Relaxed structures from a DFT study of interstitial Pt in GeO2 (P3121)

They can include metastable forms and reference structures, such as a clean host or a free molecule. Learned potentials proposed many of the starting structures, and made any amorphous part.

A periodic cell (Ge54O108Pt, charge +1, atomic moments summing to 0.9 μB), relaxed in r2SCAN:
163
Lattice="7.4813 -4.3193 -11.3487 0 8.6387 -11.3487 7.4813 4.3193 11.3487" pbc="T T T"
O 8.017 2.663 -17.54
Ge 6.348 2.439 -17.039
O 5.712 4.002 -16.549
O 6.156 1.382 -15.638
O 3.669 5.682 -15.63
O 8.721 5.817 -15.643
Ge 9.684 4.412 -15.186
Ge 7.208 0.065 -15.144
Ge 4.706 4.35 -15.137
O 8.619 3.109 -14.65
O 6.078 7.348 -14.595
O 10.723 4.739 -13.79
O 8.209 0.452 -13.748
O 5.727 4.69 -13.735
Ge 8.831 2.029 -13.267
Ge 11.351 6.296 -13.276
Ge 6.342 6.26 -13.23
O 5.527 1.739 -12.755
O 3.042 5.978 -12.788
O 8.029 6.051 -12.775
O 10.527 6.992 -11.877
O 8.018 2.689 -11.841
O 5.535 6.927 -11.809
Ge 6.344 2.449 -11.36
Ge 3.847 6.689 -11.386
Ge 13.841 6.746 -11.372
Ge 8.852 6.772 -11.39
Ge 8.864 -1.903 -11.323
Ge 11.311 2.391 -11.331
O 3.162 8.259 -10.982
O 5.698 4.006 -10.86
O 8.198 8.328 -10.89
O 13.221 8.317 -10.878
O 8.241 -0.332 -10.839
O 10.708 3.97 -10.843
O 6.153 1.384 -9.96
O 8.676 5.745 -9.962
O 13.627 5.688 -9.972
O 8.694 -2.973 -9.923
O 11.108 1.299 -9.943
O 3.637 5.683 -9.948
Ge 7.189 0.052 -9.477
Ge 4.682 4.354 -9.456
Ge 9.7 4.411 -9.469
Ge 2.214 8.591 -9.538
Ge 12.232 8.688 -9.461
Ge 7.235 8.652 -9.442
O 6.18 -1.289 -8.966
O 3.652 3.013 -8.971
O 8.604 3.121 -8.974
O 1.165 7.3 -8.984
O 11.174 7.366 -8.973
O 6.168 7.351 -8.939
O 3.401 8.828 -8.231
O 8.19 0.489 -8.076
O 5.694 4.71 -8.053
O 8.305 8.996 -8.08
O 13.268 9.042 -8.072
O 10.693 4.738 -8.044
Ge 6.404 -2.345 -7.563
Ge 3.846 1.959 -7.568
Ge 8.691 2.09 -7.568
Ge 1.353 6.249 -7.572
Ge 11.335 6.314 -7.568
Ge 6.322 6.272 -7.549
O 8.098 -2.531 -7.103
O 5.52 1.739 -7.055
O 3.011 5.963 -7.06
O 7.998 6.022 -7.065
O 12.999 6.048 -7.077
O 10.41 1.844 -7.006
Pt 10.616 -0.166 -6.538
O 5.572 -1.675 -6.157
O 3.031 2.645 -6.159
O 13.025 2.744 -6.206
O 5.486 6.963 -6.155
O 10.496 6.989 -6.167
O 10.733 -2.157 -6.126
O 7.948 2.725 -6.115
Ge 3.894 -1.906 -5.683
Ge 8.885 -1.766 -5.714
Ge 1.362 2.407 -5.664
Ge 3.816 6.687 -5.663
Ge 8.825 6.744 -5.682
Ge 6.271 2.44 -5.619
Ge 11.388 2.571 -5.642
O 3.252 -0.34 -5.194
O 7.999 -0.301 -5.208
O 0.724 3.977 -5.193
O 5.645 4.014 -5.154
O 3.161 8.259 -5.241
O 8.174 8.3 -5.19
O 10.715 4.075 -5.115
O 11.173 1.252 -4.459
O 1.168 1.333 -4.279
O 8.614 5.704 -4.263
O 6.155 9.97 -4.282
O 6.083 1.416 -4.193
O 3.612 5.682 -4.224
Ge 2.224 0.006 -3.8
Ge 12.299 0.013 -3.81
Ge 7.18 8.631 -3.766
Ge 7.102 0.048 -3.736
Ge 4.65 4.351 -3.732
Ge 9.649 4.399 -3.723
O 11.195 -1.258 -3.321
O 8.668 3.007 -3.298
O 13.634 3.056 -3.301
O 6.13 7.313 -3.269
O 11.141 7.338 -3.301
O 8.657 11.635 -3.312
O 3.621 3.01 -3.248
O 3.219 0.372 -2.386
O 8.197 0.391 -2.389
O 13.249 0.445 -2.405
O 8.197 9.007 -2.377
O 5.684 4.692 -2.341
O 10.681 4.737 -2.342
Ge 3.849 1.929 -1.871
Ge 8.841 1.949 -1.889
Ge 13.862 2.015 -1.892
Ge 6.327 6.259 -1.864
Ge 11.335 6.308 -1.881
Ge 8.849 10.574 -1.911
O 5.526 1.681 -1.383
O 10.528 1.736 -1.43
O 0.569 1.768 -1.401
O 8.008 6.022 -1.394
O 3.011 6.066 -1.404
O 5.542 10.384 -1.434
O 8.021 2.646 -0.487
O 13.021 2.672 -0.489
O 10.508 6.99 -0.48
O 8.039 11.28 -0.506
O 3.071 2.614 -0.433
O 5.512 6.934 -0.45
Ge 6.358 2.372 0.009
Ge 11.344 2.421 -0.013
Ge 8.836 6.728 0.001
O 5.725 3.938 0.521
O 10.701 3.984 0.476
O 8.199 8.3 0.47
O 6.165 1.339 1.432
O 11.171 1.365 1.389
O 8.648 5.671 1.406
Ge 4.711 4.322 1.895
Ge 9.701 4.343 1.886
Ge 7.185 8.677 1.861
O 6.145 7.336 2.344
O 8.67 3.004 2.379
O 3.677 3.011 2.554
O 10.71 4.708 3.288
O 5.643 4.762 3.335
O 8.172 9.013 3.286
Ge 4.085 1.676 3.691
Ge 8.921 1.931 3.76
Ge 6.37 6.314 3.756
O 5.757 1.627 4.201
O 10.599 1.716 4.238
O 8.017 6.034 4.276
O 8.133 2.614 5.193
Ge 6.465 2.357 5.67
O 5.833 3.937 6.146

A periodic cell (Ge24O48Pt, charge +4, atomic moments summing to 1.8 μB), relaxed in r2SCAN with forces of up to 0.39 eV/Å left:
73
Lattice="-4.9875 -8.6387 0 -9.9751 0 0 0 0 -11.3487" pbc="T T T"
Ge -1.255 -2.035 -11.315
O -6.883 -0.596 -10.871
O -9.126 -4.702 -10.792
O -4.107 -4.739 -10.753
O -1.588 -0.427 -10.679
Ge -8.642 -0.676 -10.383
O -13.72 -7.539 -10.172
Pt -11.32 -7.449 -9.997
O -8.86 -7.408 -10.039
O -11.353 -3.215 -10.022
O -6.256 -3.101 -9.977
Ge -5.226 -4.407 -9.385
Ge -10.143 -4.329 -9.408
Ge -2.766 -0.05 -9.386
O -6.282 -5.752 -8.997
O -9.118 -1.487 -8.962
O -3.821 -1.397 -9.012
O -11.101 -5.804 -8.883
O -11.343 -8.224 -8.266
O -6.85 -8.248 -7.956
O -4.252 -3.997 -7.988
O -9.28 -4.012 -7.927
Ge -6.142 -6.702 -7.5
Ge -8.674 -2.405 -7.48
Ge -3.636 -2.406 -7.544
Ge -10.976 -6.704 -7.223
O -6.96 -2.504 -7.157
O -4.436 -6.9 -7.09
O -1.946 -2.581 -7.095
O -9.302 -6.873 -6.884
O -4.473 -1.621 -6.206
O -11.98 -5.915 -6.076
O -6.861 -5.885 -6.105
O -9.459 -1.647 -6.116
Ge -3.728 -6.153 -5.657
Ge -6.141 -1.863 -5.717
Ge -1.184 -1.855 -5.674
Ge -8.487 -6.107 -5.481
O -6.792 -0.249 -5.332
O -4.29 -4.566 -5.174
O -1.797 -0.269 -5.221
O -9.232 -4.573 -5.061
O -13.822 -7.222 -4.26
O -6.371 -2.868 -4.278
O -11.367 -2.889 -4.247
O -8.778 -7.196 -4.127
Ge -12.734 -8.539 -3.872
Ge -7.759 -8.599 -3.789
Ge -5.332 -4.214 -3.794
Ge -10.31 -4.179 -3.716
O -6.394 -5.543 -3.309
O -3.841 -1.283 -3.341
O -8.792 -1.191 -3.252
O -11.36 -5.486 -3.132
O -11.629 -8.266 -2.501
O -6.726 -8.279 -2.383
O -4.343 -3.898 -2.348
O -9.346 -3.816 -2.263
Ge -10.953 -6.74 -1.994
Ge -6.117 -6.685 -2.003
Ge -3.596 -2.354 -1.984
Ge -8.52 -2.321 -1.963
O -4.398 -6.912 -1.567
O -1.914 -2.602 -1.468
O -9.33 -6.921 -1.382
O -6.91 -2.664 -1.393
O -6.78 -6.084 -0.456
O -4.339 -1.663 -0.499
O -11.848 -6.401 -0.367
O -9.424 -1.625 -0.395
Ge -3.696 -6.247 -0.136
Ge -8.46 -6.226 -0.01
Ge -5.95 -2.115 -0.029

A periodic cell (Ge54O108Pt, charge +4, atomic moments summing to 1.8 μB), relaxed in r2SCAN:
163
Lattice="7.4813 -4.3193 -11.3487 0 8.6387 -11.3487 7.4813 4.3193 11.3487" pbc="T T T"
O 8.029 5.924 -18.371
O 8.182 2.635 -17.449
Ge 6.54 2.417 -16.888
O 5.779 3.955 -16.516
O 3.663 5.635 -15.63
O 8.687 5.615 -15.594
O 6.245 1.359 -15.519
Ge 9.741 4.282 -15.177
Ge 7.208 -0.051 -15.083
Ge 4.707 4.312 -15.149
O 6.134 7.322 -14.702
O 8.658 3.02 -14.548
O 11.092 7.385 -14.525
O 10.783 4.619 -13.773
O 5.707 4.656 -13.729
O 8.158 0.347 -13.619
Ge 8.927 1.858 -13.279
Ge 11.471 6.164 -13.349
Ge 6.307 6.252 -13.332
O 8.03 5.991 -12.9
O 5.568 1.708 -12.812
O 3.167 6.023 -12.755
O 5.653 6.9 -11.825
O 8.037 2.596 -11.739
O 10.57 6.538 -11.739
Ge 8.739 6.685 -11.487
Ge 6.198 2.227 -11.286
Ge 3.963 6.701 -11.328
O 10.571 3.691 -10.886
O 13.25 8.211 -10.89
O 8.244 -0.42 -10.829
O 3.311 8.248 -10.827
O 8.413 8.205 -10.751
O 5.959 3.862 -10.693
Ge 8.807 3.599 -10.407
O 8.7 5.375 -10.201
O 6.096 1.117 -9.956
Pt 11.115 5.489 -10.025
O 13.571 5.548 -10.026
O 3.776 5.597 -9.965
O 8.69 -3.05 -9.95
O 11.197 1.228 -9.921
Ge 12.315 8.691 -9.488
Ge 7.188 -0.181 -9.441
Ge 4.792 4.297 -9.384
Ge 2.263 8.594 -9.447
Ge 7.261 8.629 -9.427
O 6.169 -1.533 -8.976
O 3.747 2.948 -8.982
O 6.294 7.219 -9.017
O 1.204 7.258 -8.97
O 8.407 2.849 -8.935
O 11.363 7.178 -8.949
O 11.099 4.759 -8.278
O 8.157 0.225 -8.015
O 5.815 4.657 -8.002
O 3.24 8.922 -8.013
O 13.167 8.91 -7.979
O 8.253 8.998 -8.028
Ge 1.435 6.233 -7.552
Ge 6.357 -2.467 -7.485
Ge 8.775 1.795 -7.532
Ge 3.865 1.905 -7.549
Ge 6.428 6.24 -7.548
Ge 11.524 6.309 -7.306
O 10.486 1.71 -7.152
O 5.541 1.692 -7.059
O 3.108 5.943 -7.089
O 8.125 6.049 -7.091
O 13.18 6.011 -6.948
O 3.042 2.648 -6.175
O 8.023 2.592 -6.166
O 12.964 2.627 -6.174
O 5.592 6.948 -6.169
O 5.534 -1.71 -6.137
O 10.534 -1.749 -6.122
O 10.537 7.018 -6.097
Ge 8.853 -1.96 -5.652
Ge 3.848 -1.913 -5.665
Ge 1.382 2.397 -5.656
Ge 6.342 2.4 -5.657
Ge 11.288 2.364 -5.711
Ge 3.919 6.667 -5.691
Ge 8.828 6.74 -5.631
O 10.664 3.963 -5.277
O 8.238 -0.383 -5.175
O 3.232 -0.345 -5.178
O 5.762 3.983 -5.157
O 3.259 8.235 -5.219
O 8.234 8.322 -5.179
O 0.764 3.965 -5.12
O 1.178 1.342 -4.257
O 11.095 1.332 -4.289
O 6.178 1.352 -4.248
O 3.715 5.679 -4.24
O 8.673 5.665 -4.25
O 6.173 10.014 -4.205
Ge 2.236 0.025 -3.766
Ge 7.211 0.012 -3.792
Ge 12.172 0.041 -3.772
Ge 4.75 4.333 -3.754
Ge 9.704 4.299 -3.819
Ge 7.252 8.695 -3.755
O 3.685 3.025 -3.265
O 8.677 2.964 -3.323
O 6.225 7.344 -3.283
O 11.156 7.283 -3.337
O 8.69 11.644 -3.255
O 13.626 2.967 -3.249
O 8.206 0.338 -2.359
O 13.202 0.342 -2.373
O 3.257 0.375 -2.369
O 10.758 4.642 -2.436
O 8.292 9.011 -2.362
O 5.744 4.721 -2.336
Ge 3.898 1.938 -1.888
Ge 8.862 1.918 -1.912
Ge 13.851 1.896 -1.857
Ge 11.338 6.223 -1.947
Ge 6.471 6.264 -1.92
Ge 8.978 10.563 -1.9
O 10.531 1.643 -1.412
O 0.568 1.666 -1.395
O 5.578 1.709 -1.421
O 3.069 5.905 -1.367
O 8.128 6.035 -1.398
O 5.604 10.259 -1.378
O 3.079 2.62 -0.473
O 8.075 2.611 -0.491
O 10.616 6.904 -0.481
O 5.613 6.971 -0.503
O 13.024 2.565 -0.444
O 8.157 11.197 -0.443
Ge 1.415 2.337 0.005
Ge 6.399 2.375 -0.013
Ge 11.33 2.359 -0.012
Ge 4.031 6.472 -0.01
Ge 8.932 6.706 0.026
Ge 6.485 11.003 -0.036
O 5.757 3.923 0.535
O 10.714 3.915 0.508
O 8.259 8.268 0.525
O 11.139 1.229 1.362
O 6.213 1.265 1.354
O 8.703 5.662 1.424
Ge 9.704 4.297 1.912
Ge 7.233 8.566 1.921
Ge 4.755 4.2 1.961
O 3.688 2.893 2.422
O 8.643 2.979 2.392
O 6.124 7.29 2.399
O 10.719 4.657 3.311
O 8.154 9.026 3.341
O 5.739 4.638 3.352
Ge 3.872 1.845 3.839
Ge 8.843 1.949 3.816
Ge 6.343 6.222 3.816
O 5.555 1.644 4.311
O 10.524 1.706 4.275
O 8.024 6.058 4.282
O 8.024 2.634 5.222
Ge 6.348 2.395 5.7
O 5.657 3.946 6.166

A periodic cell (Ge24O48Pt, charge +4, atomic moments summing to 1.8 μB), relaxed in r2SCAN with forces of up to 0.64 eV/Å left:
73
Lattice="-4.9875 -8.6387 0 -9.9751 0 0 0 0 -11.3487" pbc="T T T"
Ge -8.659 -6.227 -11.262
Ge -6.354 -1.975 -11.338
Ge -3.827 -6.027 -11.202
O -9.364 -4.662 -10.931
O -1.878 -0.262 -10.883
O -6.942 -0.23 -10.931
O -4.398 -4.422 -10.826
O -11.408 -2.946 -9.997
O -14.018 -7.176 -9.861
O -8.847 -7.231 -9.83
O -6.49 -2.844 -9.84
Ge -10.293 -4.205 -9.482
Ge -7.776 -8.579 -9.4
Ge -12.912 -8.413 -9.312
Ge -5.362 -4.13 -9.348
O -6.295 -5.576 -8.99
O -8.822 -1.218 -8.966
O -11.304 -5.515 -8.865
O -3.814 -1.281 -8.911
O -9.143 -3.892 -8.168
O -11.665 -8.16 -8.117
O -6.67 -8.244 -8.067
O -4.331 -3.861 -7.96
Ge -5.934 -6.702 -7.679
Ge -8.517 -2.345 -7.63
Ge -11.02 -6.615 -7.532
Ge -3.558 -2.337 -7.525
O -1.871 -2.693 -7.159
O -6.815 -2.417 -7.176
O -4.265 -6.95 -7.148
O -9.366 -7 -7.038
O -6.692 -6.04 -6.203
O -9.297 -1.811 -6.131
O -4.32 -1.663 -6.054
O -11.826 -6.068 -6.035
Ge -8.377 -6.187 -5.847
Ge -13.551 -6.271 -5.664
Ge -10.975 -2.151 -5.739
Ge -6.022 -1.912 -5.699
O -9.055 -4.688 -5.256
O -1.59 -0.558 -5.226
O -4.156 -4.706 -5.136
O -6.58 -0.339 -4.934
O -11.294 -3.223 -4.355
O -6.338 -2.997 -4.354
O -13.85 -7.392 -4.297
O -8.413 -7.279 -4.35
Ge -10.176 -4.497 -3.917
Ge -5.281 -4.306 -3.841
Ge -7.965 -0.146 -3.781
Ge -2.388 -0.047 -3.805
O -11.004 -6.123 -3.58
Pt -10.09 -7.8 -3.43
O -6.302 -5.639 -3.331
O -8.953 -1.477 -3.291
O -3.941 -0.859 -3.168
O -11.758 -8.345 -2.374
O -6.506 -8.286 -2.364
O -9.375 -4.164 -2.385
O -4.347 -3.759 -2.44
Ge -6.1 -6.627 -1.891
Ge -8.817 -2.57 -1.875
Ge -3.832 -2.214 -1.847
O -2.139 -2.37 -1.474
O -7.117 -2.663 -1.401
O -4.442 -6.751 -1.333
O -9.679 -7.206 -1.113
Ge -11.384 -7.562 -0.761
O -7.073 -5.973 -0.583
O -4.761 -1.47 -0.551
O -9.56 -1.745 -0.52
O -12.057 -6.06 -0.234
Ge -1.27 -1.837 -0.012

A periodic cell (Ge54O108Pt, charge +4, atomic moments summing to 1.8 μB), relaxed in r2SCAN with forces of up to 0.24 eV/Å left:
163
Lattice="7.4813 -4.3193 -11.3487 0 8.6387 -11.3487 7.4813 4.3193 11.3487" pbc="T T T"
O 8.257 2.626 -17.59
Ge 6.578 2.484 -17.225
O 5.939 3.981 -16.602
O 6.587 1.386 -15.719
O 8.726 5.601 -15.649
Ge 7.649 -0.018 -15.191
Ge 4.854 4.217 -15.242
Ge 9.806 4.303 -15.174
O 8.765 2.958 -14.682
O 6.12 7.106 -14.677
O 11.138 7.332 -14.617
O 8.455 0.359 -13.712
O 5.69 4.499 -13.732
O 10.759 4.67 -13.733
Ge 8.982 1.993 -13.232
Ge 6.315 6.103 -13.228
Ge 11.314 6.257 -13.22
O 7.92 -2.369 -12.84
O 7.986 5.895 -12.727
O 2.967 5.976 -12.717
O 5.331 1.393 -12.442
O 7.954 2.623 -11.947
O 5.502 6.838 -11.857
O 10.456 6.949 -11.845
Ge 8.819 -1.844 -11.386
Ge 3.821 6.703 -11.355
Ge 8.784 6.689 -11.359
Ge 6.382 2.367 -11.263
Ge 11.405 2.47 -11.263
Ge 13.786 6.803 -11.331
O 8.164 -0.299 -10.852
O 5.66 3.918 -10.925
O 3.272 8.31 -10.906
O 8.158 8.274 -10.906
O 13.061 8.364 -10.894
O 10.723 4.026 -10.812
O 8.614 -2.977 -10.051
O 11.179 1.407 -9.881
O 3.657 5.654 -9.933
O 8.64 5.686 -9.91
O 13.604 5.809 -9.87
O 6.193 1.352 -9.839
Ge 4.744 4.36 -9.462
Ge 7.174 8.637 -9.478
Ge 2.248 8.716 -9.527
Ge 7.262 0.014 -9.365
Ge 9.701 4.38 -9.411
Ge 12.173 8.676 -9.401
O 3.754 2.982 -8.969
O 1.251 7.345 -9.036
O 6.169 7.288 -8.973
O 6.195 -1.307 -8.91
O 8.654 3.042 -8.934
O 11.112 7.385 -8.861
O 5.834 4.654 -8.109
O 8.225 8.979 -8.094
O 3.228 9.057 -8.101
O 8.334 0.387 -8.019
O 10.713 4.723 -7.991
O 13.252 8.993 -8.05
Ge 1.588 6.274 -7.689
Ge 4.04 1.904 -7.609
Ge 6.434 6.228 -7.591
Ge 6.394 -2.393 -7.53
Ge 8.891 1.985 -7.54
Ge 11.358 6.281 -7.513
O 8.075 -2.643 -7.095
O 5.693 1.627 -7.097
O 10.599 1.875 -7.102
O 3.229 6.005 -7.146
O 8.119 6.017 -7.085
O 13.038 5.967 -7.023
O 10.573 -1.678 -6.157
O 3.199 2.468 -6.165
O 5.534 -1.778 -6.113
O 8.119 2.598 -6.067
O 13.135 2.643 -6.085
O 5.671 6.871 -6.133
O 10.578 6.883 -6.026
Ge 1.521 2.213 -5.754
Ge 3.856 -2.048 -5.656
Ge 8.903 -1.962 -5.689
Ge 11.447 2.389 -5.671
Ge 3.982 6.679 -5.684
Ge 6.424 2.303 -5.625
Ge 8.848 6.706 -5.643
O 0.916 3.833 -5.31
O 8.192 -0.433 -5.185
O 5.775 3.868 -5.164
O 3.345 8.249 -5.213
O 3.229 -0.5 -5.125
O 8.274 8.26 -5.092
O 10.912 3.979 -4.919
O 6.146 1.216 -4.261
O 1.183 1.26 -4.315
O 11.162 1.34 -4.293
O 3.69 5.589 -4.324
O 8.641 5.592 -4.254
O 11.134 9.717 -4.334
O 6.153 9.953 -4.284
Ge 7.134 -0.169 -3.804
Ge 2.192 -0.09 -3.757
Ge 12.183 -0.022 -3.817
Ge 9.524 4.189 -3.77
Ge 4.715 4.253 -3.805
Ge 7.17 8.627 -3.749
O 11.514 6.869 -3.568
Pt 12.402 5.179 -3.426
O 3.645 2.941 -3.326
O 6.125 7.275 -3.321
O 8.608 11.558 -3.282
O 8.548 2.875 -3.24
O 13.587 3.461 -3.213
O 13.18 0.556 -2.462
O 8.119 0.199 -2.369
O 3.16 0.341 -2.352
O 5.691 4.646 -2.381
O 10.748 4.603 -2.38
O 8.125 8.976 -2.303
Ge 3.825 1.907 -1.908
Ge 13.72 2.099 -1.9
Ge 6.279 6.228 -1.91
Ge 8.68 1.76 -1.843
Ge 8.772 10.548 -1.837
O 10.396 1.644 -1.402
O 5.492 1.694 -1.39
O 7.963 5.991 -1.389
O 5.514 10.407 -1.384
O 3.13 6.085 -1.328
Ge 11.105 5.339 -0.751
O 12.785 2.816 -0.585
O 7.964 2.574 -0.464
O 3.001 2.665 -0.537
O 5.591 6.969 -0.453
O 7.977 11.344 -0.471
O 10.337 6.823 -0.337
Ge 11.215 2.268 0.001
Ge 6.27 2.393 0.033
Ge 8.586 6.776 0.051
O 10.598 4.011 0.411
O 5.72 3.99 0.512
O 8.107 8.382 0.505
O 6.118 1.335 1.434
O 8.456 5.654 1.431
O 11.12 1.413 1.504
Ge 4.722 4.371 1.921
Ge 9.543 4.43 2.019
Ge 7.155 8.784 1.952
O 3.674 3.043 2.391
O 8.697 2.96 2.364
O 6.15 7.427 2.456
O 10.813 4.688 3.183
O 5.74 4.746 3.319
O 8.276 9.068 3.28
Ge 8.854 1.884 3.787
Ge 3.896 1.958 3.768
Ge 6.413 6.296 3.786
O 5.571 1.715 4.245
O 8.113 5.974 4.181
O 10.532 1.64 4.256
O 8.053 2.614 5.178
Ge 6.375 2.372 5.67
O 5.761 3.948 6.177

A periodic cell (Ge24O48Pt, charge +4, atomic moments summing to 1.8 μB), relaxed in r2SCAN with forces of up to 0.37 eV/Å left:
73
Lattice="-4.9875 -8.6387 0 -9.9751 0 0 0 0 -11.3487" pbc="T T T"
O -9.225 -4.693 -11.014
O -4.236 -4.864 -10.878
O -6.685 -0.392 -10.831
O -1.741 -0.341 -10.754
O -8.799 -7.16 -9.962
O -13.844 -7.469 -9.927
O -6.245 -3.054 -9.912
O -10.95 -2.844 -9.79
Ge -10.219 -4.527 -9.609
Ge -7.817 -8.509 -9.441
Ge -4.996 -4.354 -9.426
Ge -7.676 -0.025 -9.431
O -8.422 -1.645 -8.961
O -11.356 -5.627 -8.922
O -3.839 -1.193 -8.876
O -6.435 -5.138 -8.627
Ge -7.444 -3.22 -8.494
O -9.079 -3.971 -8.235
O -3.875 -3.875 -8.174
O -6.682 -8.109 -8.117
Pt -10.227 -1.957 -8.061
O -11.72 -8.294 -8.014
Ge -11.118 -6.719 -7.51
Ge -3.648 -2.261 -7.497
Ge -6.207 -6.544 -7.425
O -9.417 -6.874 -7.093
O -4.495 -6.741 -7.14
O -6.483 -2.768 -7.145
O -1.886 -2.329 -6.973
O -9.584 -1.556 -6.319
O -11.933 -6.018 -6.129
O -7.043 -5.948 -6.021
O -4.332 -1.705 -5.993
Ge -3.641 -6.217 -5.659
Ge -8.731 -6.228 -5.587
Ge -6.051 -1.977 -5.602
Ge -1.196 -1.759 -5.325
O -6.829 -0.446 -5.282
O -9.425 -4.653 -5.198
O -4.274 -4.654 -5.175
O -1.855 -0.201 -5.006
O -13.856 -7.387 -4.361
O -8.991 -7.284 -4.197
O -6.347 -3.025 -4.23
O -11.381 -2.967 -4.112
Ge -5.282 -4.354 -3.753
Ge -7.785 -0.036 -3.843
Ge -10.339 -4.365 -3.717
Ge -7.917 -8.539 -3.589
O -8.851 -1.385 -3.394
O -6.298 -5.713 -3.287
O -11.412 -5.66 -3.226
O -3.848 -1.338 -3.162
O -11.753 -8.363 -2.432
O -9.273 -3.993 -2.365
O -4.261 -4.021 -2.347
O -6.833 -8.277 -2.228
Ge -8.647 -2.405 -1.958
Ge -11.117 -6.803 -1.914
Ge -6.059 -6.73 -1.875
Ge -3.616 -2.479 -1.835
O -9.416 -7.051 -1.482
O -4.388 -7.065 -1.439
O -6.993 -2.696 -1.389
O -1.975 -2.774 -1.22
O -6.866 -6.027 -0.453
O -9.419 -1.64 -0.543
O -11.86 -6.211 -0.406
O -4.423 -1.877 -0.364
Ge -8.568 -6.288 -0.15
Ge -6.135 -1.929 -0.087
Ge -13.555 -6.445 -0.015
Ge -1.103 -1.837 -0.037

A periodic cell (Ge54O108Pt), relaxed in r2SCAN:
163
Lattice="7.4813 -4.3193 -11.3487 0 8.6387 -11.3487 7.4813 4.3193 11.3487" pbc="T T T"
O 5.81 4.703 -19.384
O 8 2.64 -17.538
Ge 6.337 2.422 -17.02
O 5.696 3.985 -16.535
O 6.163 1.373 -15.611
O 3.638 5.656 -15.617
O 8.747 5.906 -15.65
Ge 9.673 4.478 -15.214
Ge 7.224 0.06 -15.119
Ge 4.692 4.337 -15.125
O 8.598 3.192 -14.63
O 6.03 7.357 -14.543
O 8.257 0.489 -13.762
O 10.757 4.762 -13.838
O 5.716 4.68 -13.727
Ge 8.845 2.078 -13.283
Ge 11.369 6.314 -13.293
Ge 6.337 6.244 -13.212
O 3.033 5.947 -12.766
O 8.024 6.011 -12.767
O 5.529 1.707 -12.741
O 10.54 6.934 -11.858
O 8.023 2.676 -11.831
O 5.534 6.882 -11.775
Ge 3.841 6.661 -11.365
Ge 8.866 6.71 -11.381
Ge 13.835 6.723 -11.356
Ge 8.862 -1.935 -11.305
Ge 6.354 2.411 -11.347
Ge 11.321 2.366 -11.329
O 3.161 8.231 -10.967
O 8.221 8.27 -10.891
O 8.223 -0.371 -10.817
O 10.72 3.935 -10.811
O 5.696 3.965 -10.85
O 13.223 8.291 -10.844
O 11.091 1.234 -9.98
O 13.61 5.644 -9.972
O 8.677 5.683 -9.951
O 8.697 -3.011 -9.911
O 6.161 1.351 -9.946
O 3.636 5.647 -9.931
Ge 2.241 8.574 -9.501
Ge 7.254 8.613 -9.454
Ge 7.185 0.013 -9.445
Ge 4.683 4.316 -9.446
Ge 9.705 4.359 -9.437
Ge 12.248 8.673 -9.418
O 3.651 2.976 -8.965
O 1.177 7.272 -8.981
O 6.167 -1.315 -8.92
O 8.653 3.045 -8.918
O 6.188 7.312 -8.939
O 11.179 7.354 -8.943
O 3.418 8.799 -8.199
O 8.322 8.957 -8.089
O 8.177 0.442 -8.042
O 5.698 4.679 -8.048
O 10.697 4.717 -8.022
Ge 3.816 1.92 -7.559
Ge 1.33 6.218 -7.572
Ge 6.429 -2.364 -7.509
Ge 8.704 2.018 -7.499
Ge 6.311 6.247 -7.538
Ge 11.313 6.297 -7.539
O 8.113 -2.514 -7.041
O 5.476 1.689 -7.022
O 2.981 5.906 -7.05
O 7.976 5.985 -7.029
O 12.976 6.029 -7.046
O 10.378 1.726 -6.853
Pt 10.689 -0.294 -6.434
O 2.965 2.616 -6.18
O 12.955 2.773 -6.23
O 5.451 6.944 -6.161
O 10.467 6.99 -6.152
O 10.867 -2.267 -6.092
O 5.546 -1.715 -6.124
O 7.904 2.718 -6.106
Ge 3.867 -1.933 -5.674
Ge 8.923 -1.626 -5.706
Ge 1.302 2.374 -5.67
Ge 3.778 6.674 -5.669
Ge 8.8 6.731 -5.655
Ge 6.234 2.42 -5.603
Ge 11.356 2.559 -5.564
O 3.105 8.233 -5.261
O 3.236 -0.36 -5.185
O 7.846 -0.263 -5.228
O 0.699 3.955 -5.194
O 5.599 4.004 -5.176
O 10.634 4.095 -5.164
O 8.137 8.292 -5.195
O 1.156 1.32 -4.263
O 6.122 9.985 -4.297
O 3.588 5.682 -4.219
O 8.598 5.717 -4.216
O 6.026 1.452 -4.14
O 11.339 1.558 -4.118
Ge 2.218 -0.003 -3.787
Ge 12.258 0.062 -3.835
Ge 7.149 8.653 -3.774
Ge 7.038 0.06 -3.719
Ge 4.628 4.351 -3.739
Ge 9.638 4.391 -3.721
O 11.166 -1.202 -3.292
O 3.603 3.01 -3.255
O 8.668 2.993 -3.284
O 13.674 3.056 -3.257
O 6.112 7.324 -3.269
O 11.141 7.316 -3.286
O 8.661 11.624 -3.288
O 3.228 0.369 -2.386
O 8.167 0.379 -2.39
O 13.291 0.379 -2.427
O 5.678 4.694 -2.358
O 8.175 9.005 -2.384
O 10.687 4.711 -2.344
Ge 3.845 1.934 -1.876
Ge 8.845 1.921 -1.886
Ge 13.861 1.951 -1.89
Ge 6.324 6.258 -1.876
Ge 11.339 6.278 -1.872
Ge 8.843 10.559 -1.894
O 0.569 1.73 -1.38
O 5.518 1.704 -1.372
O 10.507 1.655 -1.374
O 8.004 6.011 -1.403
O 3.026 6.104 -1.43
O 5.553 10.379 -1.434
O 3.047 2.635 -0.464
O 8.034 2.635 -0.49
O 13.015 2.612 -0.484
O 5.52 6.922 -0.45
O 10.503 6.957 -0.474
O 8.038 11.248 -0.479
Ge 6.371 2.378 0.018
Ge 11.343 2.374 0.008
Ge 8.828 6.697 0.002
O 10.694 3.941 0.483
O 5.816 3.968 0.546
O 8.196 8.266 0.482
O 6.197 1.292 1.398
O 11.185 1.347 1.434
O 8.642 5.637 1.403
Ge 4.686 4.249 1.867
Ge 9.681 4.299 1.884
Ge 7.162 8.629 1.865
O 3.811 2.765 2.253
O 6.134 7.269 2.326
O 8.637 2.977 2.395
O 10.681 4.671 3.292
O 8.134 8.983 3.296
O 5.491 4.738 3.38
Ge 4.103 1.697 3.656
Ge 8.888 1.902 3.78
Ge 6.281 6.274 3.772
O 5.809 1.664 4.137
O 10.571 1.697 4.247
O 7.927 5.977 4.301
O 8.123 2.584 5.224
Ge 6.424 2.378 5.649
O 5.853 3.98 6.151
